Calculated properties

crystal & space group & case & method & remark & average volume per atom [A^3/atom] & experimental value \\
\hline
SiGe & P-6m2 & +1.5% biaxial strain in the (10-10) plane & GFN1-xTB (tight binding) & - & 23.6 & - \\
rhombohedral KGdTe$_{2}$ & R-3m & ε_[1-100] = +0.5%, uniaxial & SevenNet-0 (machine-learned potential) & - & 37.2 & unstrained KGdTe2 (R-3m): volume = 35.66 Å³/atom (diffraction) \\
monoclinic Cu$_{2}$SiSe$_{3}$ & Cc & -1.6% equibiaxial strain in (010) & PBEsol & - & 20.0 & - \\
hexagonal TaAs & P6$_{3}$/mmc & - & PET-OMAD-S (machine-learned potential) & - & 21.2 & - \\
HfRuIn5 & P4/mmm & - & r2SCAN & - & 21.5 & - \\
monoclinic La$_{3}$AsS$_{3}$ & P2$_{1}$/m & ε_[001] = -0.8%, uniaxial & r2SCAN & - & 29.1 & - \\
monoclinic Cd$_{3}$MgZn$_{2}$Se$_{5}$Te & Cm & - & PET-OMAD-S (machine-learned potential) & - & 26.8 & - \\
tetragonal KCoF$_{3}$ & P4/mmm & ε_[001] = -0.75%, uniaxial & SevenNet-l3i5 (machine-learned potential) & - & 13.7 & unstrained KCoF3 (Pm-3m): volume = 13.49 Å³/atom (diffraction) \\
C2H4N2Se2 & P21/c & at 0.5 GPa & r2SCAN+D3(BJ) & - & 12.9 & - \\
orthorhombic CaZrO$_{3}$ & Pnma & under 8 GPa & MACE-MPA-0 (machine-learned potential) & - & 12.7 & CaZrO3 (Pnma) at ambient pressure: volume = 12.87 Å³/atom (diffraction) \\
monoclinic CH$_{3}$Cl & P2$_{1}$/c & under 4 GPa & rev-vdW-DF2 & - & 9.6 & - \\
orthorhombic K$_{3}$BrI$_{2}$ & Imm2 & - & PBEsol & - & 56.4 & - \\
tetragonal Pd$_{5}$ZnBi & P4/mmm & +1% equibiaxial strain in (001) & PBEsol & - & 16.8 & - \\
Ti2MoGe6 & C222 & -0.5% biaxial strain in the (001) plane & PBEsol & - & 15.1 & - \\
orthorhombic ordered CdSe$_{0.5}$Te$_{0.5}$ & Pmmn & - & r2SCAN & - & 25.7 & - \\
La3BiSe2 & P-3m1 & at 1 GPa & vdW-DF2 & - & 33.3 & - \\
C10H6Ga2F4N4 & C2/m & +3% uniaxial strain along [001] & PET-OMAD-S+D3(BJ) (machine-learned potential) & - & 11.5 & - \\
Cd4MgHgSe4Te2 & Pmm2 & - & PET-OMat-S (machine-learned potential) & - & 31.7 & - \\
tetragonal ordered Sn$_{0.25}$Ge$_{0.5}$Si$_{0.25}$Se$_{2}$ & P-4 & - & MS-PBEl & doubtful: it relaxed to a cell whose proportions differ from the given one's by over 8% & 31.3 & - \\
hexagonal NbCo$_{3}$Ge$_{2}$ & P6$_{3}$/mmc & - & MACE-MPA-0 (machine-learned potential) & - & 12.8 & - \\
trigonal ordered Ba$_{0.5}$Sr$_{0.5}$IrO$_{3}$ & P3m1 & - & mBEEF & - & 14.6 & - \\
rhombohedral Zr$_{5}$Al$_{2}$C$_{3}$ & R-3m & - & vdW-DF-C09 & - & 16.3 & - \\
hexagonal Sr$_{5}$Ga$_{5}$Sn & P-6m2 & - & PET-MAD-S 1.6 (machine-learned potential) & - & 27.7 & - \\
HgS & P42/mnm & - & PBEsol & - & 26.8 & HgS (F-43m): volume = 25.05 Å³/atom (diffraction) \\